First-principles data

Calculations on B5N2As3 (space group R3m) with HSE06 (remark: doubtful) yield a calculated smallest valence-to-conduction band gap at the same k-point of 0.442 eV.
With PBEsol, we obtain for AgZnIn₂ (space group Amm2, no. 38) an atomic volume of 20 Å³ per atom.
Calculations on barium metaniobate (space group C2/m, no. 12) (-2.4% uniaxial strain along [001]) with evGW0@PBEsol yield a calculated band gap E_g of 5.8 eV. Experiment gives unstrained BaNb2O6 (C2221) a band gap of 3.77 eV (powder, diffuse reflectance).
With MACE-MPA-0 (machine-learned potential), we obtain for ZnMnF₆ (space group R-3, no. 148) (remark: without LO-TO splitting) a highest Γ-point phonon frequency of 566 1/cm.
With r2SCAN+D3(BJ), we obtain for TiMoSSe₃ (space group P3m1, no. 156) (+1.6% biaxial strain in the (0001) plane) a density of states N(E) averaged over approximately E_F ± 0.2 eV of 0.370 states/eV per atom, a strain-induced change in total energy of 6.715 meV/atom and an average of the two in-plane principal stresses (tension taken as positive) of 3.172 GPa.
Calculations on YRhGe₃ (space group I4mm, no. 107) with MS2 yield an atomic volume of 19 Å³ per atom.
With r2SCAN+SOC, we obtain for Ti₄RuAlC₂ (space group P-6m2, no. 187) an atomic volume of 13 Å³ per atom.
With HISS, we obtain for ScNi5 (space group Cmmm) a net magnetic moment μ of 0.5 μB/atom.
Calculations on ordered Ba₀.₅Sr₀.₅FeO₃ (space group Fm-3m, no. 225) with PBEsol yield a minimum optical phonon frequency ω_min at the Γ point (imaginary modes negative) of 137.8 1/cm.
With PBEsol, we obtain for Sr₂OTe (space group P4/nmm, no. 129) (remark: without LO-TO splitting) a highest Γ-point phonon frequency of 395 1/cm.
Calculations on Ni₂SnO₄ (space group Fd-3m, no. 227) (on the lattice of Ni2GeO4) with PBEsol yield a largest local spin magnetic moment μ_spin of 1.509 μ_B.
With RPA@r2SCAN, we obtain for InFBrI (space group R3m, no. 160) a heat of formation of -1.2 eV per atom.
Calculations on Mg₂PbSnS₄ (space group Pmm2, no. 25) with MACE-MPA-0 (machine-learned potential) yield an atomic volume of 22 Å³ per atom.
With r2SCAN+SOC, we obtain for Ba₂LaRuO₆ (space group P-1, no. 2) (remark: not the ground state) a net magnetic moment μ of 0.3 μB/atom.
With mBJ, we obtain for Ga₂AlP₂N (space group I-4m2, no. 119) an electron band mass of 0.27 m_e.
With GLLB-SC, we obtain for BaCu₂GeS₄ (space group P3₁21, no. 152) a calculated band gap E_g of 2.4 eV. As measured, it has a band gap of 2.49 eV (UV-vis diffuse reflectance).
With SevenNet-0 (machine-learned potential), we obtain for Fe₃As₂ (space group P-3m1, no. 164) a heat of formation of 0.0 eV per atom.
With HSE06+BSE, we obtain for SiO2 (space group P1) an electron–hole binding energy of the lowest direct excitonic state of 1.697 eV and a refractive index at 589 nm including excitonic effects of 1.534. Experiment gives SiO2 (amorphous, fused silica) a refractive index of 1.45 (visible). Experiment gives SiO2 (α-quartz, P3121) an exciton binding energy of 0.6 eV (single crystal, approximate, absorption edge minus first exciton peak).
Calculations on ordered HgS₀.₄Te₀.₆ (space group R3m, no. 160) with Stillinger-Weber (force field) yield an isotropic shear modulus μ (Hill approximation) of 16.10 GPa, a Young's modulus (Voigt–Reuss–Hill average) of 43.56 GPa, an elastic stiffness coefficient c11 of 71.14 GPa, an elastic stiffness coefficient c12 of 38.75 GPa, an elastic stiffness coefficient c13 of 36.72 GPa and an elastic stiffness coefficient c33 of 78.57 GPa.
Calculations on Hf₂V₂CN₃ (space group Cmmm, no. 65) with PBEsol+DMFT yield a largest long-lived d-shell local moment in the paramagnetic state of 0.536 μ_B, a max. d-shell μ_inst of 1.838 μ_B and a quasiparticle mass enhancement factor m*/m_b of 1.650.
Calculations on ordered Ga₀.₂₅Al₀.₇₅N (space group C2/m, no. 12) (-1% biaxial strain in the (001) plane) with PBEsol yield a strain-induced change in total energy of 3.091 meV/atom and an average of the two in-plane principal stresses (tension taken as positive) of -5.725 GPa.
With SOGGA, we obtain for ordered InP₀.₅As₀.₂₅Sb₀.₂₅ (space group I-4, no. 82) a heat of formation of -0.1 eV per atom.
Calculations on Pb₆S₅ (space group C2/m, no. 12) (+2% biaxial strain in the (001) plane) with HISS yield an atomic volume of 28 Å³ per atom.
With HSE12s, we obtain for LiPbTeF (space group P4/nmm, no. 129) (at 6 GPa) a calculated smallest valence-to-conduction band gap at the same k-point of 1.529 eV.